Computed values

Task: estimate the r²SCAN+U with the gap of HSE06, with independent particles result for Li2Cu5Si4O14 [P-1].
Answer: imaginary part of the film's refractive index at 248 nm 0.30 and film refractive index at 248 nm 1.95

Q: What does r²SCAN+rVV10 give for Bi2Sn3Te6 [R-3m]?
A: The bulk modulus K is 36 GPa.

Task: estimate the r²SCAN+rVV10 result for Rb2PO3 [C2/m].
Answer: magnetic moment per atom 0.00 μ_B/atom

Task: estimate the AMSET (r²SCAN's bands fitted to HSE06's, with spin-orbit coupling) result for Sc2SeS2 [Immm].
Answer: Fröhlich scattering fraction for holes in the impurity-free crystal at 300 K 98 %, ratio of the maximum p-type power factor along the best axis to the worst-axis power factor at the same carrier concentration (AMSET, 300 K) 3.3, (S²σ)_max for hole doping along the highest-PF axis (AMSET, T = 300 K) 30.6 μW/(cm K²), AMSET electrical conductivity at 300 K for a hole concentration of 10¹⁹ cm⁻³ 155 S/cm and hole mobility at p = 10¹⁹ cm⁻³ and 300 K (AMSET) 97 cm2/V·s

Q: What does HSE06 hybrid DFT give for LaAgZnAs2 [P3m1]?
A: The lattice thermal conductivity along the a axis at 300 K from the Boltzmann transport equation with HSE06 is 2.26 W/m·K, the HSE06 phonon thermal conductivity in the b direction at 300 K from Boltzmann transport theory is 2.26 W/m·K, the c-axis κ_l at T = 300 K obtained by solving the BTE at the HSE06 level is 1.18 W/m·K, the Λ at κ_cum/κ_L = 0.5 (HSE06 phonon BTE, 300 K) is 21.1 nm, the average isotopically pure lattice thermal conductivity at 300 K (BTE, HSE06) is 1.90 W/m·K and the relative weight of the four-phonon channel in the scattering of phonons that carry heat, from HSE06-based Boltzmann transport at 300 K is 12.1 %.

Task: estimate the r2SCAN meta-GGA result for HfNb2P [I-4].
Answer: magnetic moment per atom 0.00 μ_B/atom

Q: What does r²SCAN+rVV10 give for TlPr4Te3 [I4/mmm]?
A: The ΔE_f is -1.47 eV per atom.

Q: What does r2SCAN meta-GGA give for Ca12MgZn5 [Immm]?
A: The average volume per atom is 32.0 Å^3/atom.

Task: estimate the Boltzmann equation in r²SCAN+rVV10 result for PbSnTe2 [R-3m].
Answer: r2SCAN BTE coherent share of κ_lat at 300 K 21.00 %, ratio of the largest to the smallest principal lattice thermal conductivity at 300 K in r2SCAN with van der Waals interactions 1.03, minimum over directions of the lattice thermal conductivity (LTC) at 300 K using r²SCAN with a dispersion correction 1.11 W/m·K, mean fractional phonon linewidth ⟨Γ/ω⟩ at T = 300 K from vdW-corrected r²SCAN 6.5 % and BTE-calculated mean phonon thermal conductivity κ_ph at 300 K using the r²SCAN functional 1.14 W/m·K
In the lab, Pb0.5Sn0.5Te (alloy, Fm-3m) shows a thermal conductivity of 0.77 W/(m K) (295 K, less the electrons' part).

Q: What does a fit to the RPA's screening (on r²SCAN's bands) give for Ho3ScO6 [R-3]?
A: The inverse screening length is 1.39 Å⁻¹.

Task: estimate the r2SCAN meta-GGA result for Zn2Ge3O8 [C2/m].
Answer: bulk modulus K 165 GPa

Task: estimate the r²SCAN, with independent particles result for Tm3MgIr4 [R-3m].
Answer: imaginary part of the film's refractive index at 193 nm 2.22, film refractive index at 193 nm 1.60 and thickness needed to block 193 nm light to OD 3 49 nm

Task: estimate the r2SCAN meta-GGA result for Sc4RhAl3 [Im-3m].
Answer: ΔE_f -0.61 eV per atom

Task: estimate the r²SCAN, from the optical spectrum result for anti-ThCr2Si2-type Er2BiO2 [I4/mmm].
Answer: intraband plasma energy ħω_p 4.91 eV

Task: estimate the HSE06 hybrid DFT result for Ba3(AsO4)2 [R-3m].
Answer: computed band gap 6.37 eV

Q: What does r2SCAN meta-GGA give for ZnGa5O8 [F-43m]?
A: The ΔE_f is -1.90 eV per atom.

Q: What does r²SCAN+rVV10 give for chalcopyrite LiAlTe2?
A: The magnetic moment per atom is 0.00 μ_B/atom.

Q: What does r2SCAN meta-GGA give for ZrCoH3 [Cmcm]?
A: The magnetic moment per atom is 0.00 μ_B/atom.

Q: What does r²SCAN+rVV10 give for Zn3BeS4 [R3m]?
A: The lattice thermal conductivity along the a axis at 300 K from the Boltzmann transport equation with r2SCAN is 21.25 W/m·K, the κ_ph(300 K) parallel to b from the Peierls–Boltzmann equation at the r²SCAN level is 21.25 W/m·K, the c-axis phonon thermal conductivity κ_ph at T = 300 K (Boltzmann transport equation, r²SCAN meta-GGA) is 18.02 W/m·K, the Λ_50 at 300 K (phonon BTE, r2SCAN) is 170.6 nm, the directionally averaged lattice thermal conductivity κ_l at 300 K for a monoisotopic composition (Peierls–Boltzmann equation, r2SCAN) is 21.70 W/m·K and the 4ph scattering rate Γ_4ph normalised by the total rate for heat-carrying modes at 300 K (BTE with r2SCAN force constants) is 12.4 %.

Q: What does r²SCAN, from the Fermi surface give for TlNb4O5F [P4/mmm]?
A: The average Drude plasma frequency is 2.53 eV.

Task: estimate the HSE06 hybrid DFT result for P4Se5 [P21].
Answer: computed smallest direct band-gap energy E_g,dir 2.33 eV

Q: What does a learned potential, harmonic, on a structure that the potential relaxed and DFT didn't give for Fe3CoB4 [Pm]?
A: The wavenumber of the lowest-lying q = 0 optical phonon computed with an ML potential (negative for an unstable mode) is 195 cm⁻¹, the highest Γ-point phonon frequency without LO-TO splitting (machine-learning potential) is 777 cm⁻¹, the lowest vibrational wavenumber among modes that double the unit cell (machine-learned force field, negative when imaginary) is 126 cm⁻¹, the MLIP minimum phonon frequency ω_min (negative if imaginary, otherwise 0) is 0 cm⁻¹, the MLIP maximum phonon frequency is 787 cm⁻¹ and the average phonon frequency from a machine-learning interatomic potential is 407 cm⁻¹.

Q: What does linear response in r²SCAN give for Lu3Os [Pnma]?
A: The λ_e-ph is 0.32.

Q: What does r2SCAN meta-GGA give for Sr4Ga3Ge [Amm2]?
A: The ΔE_f is -0.56 eV per atom.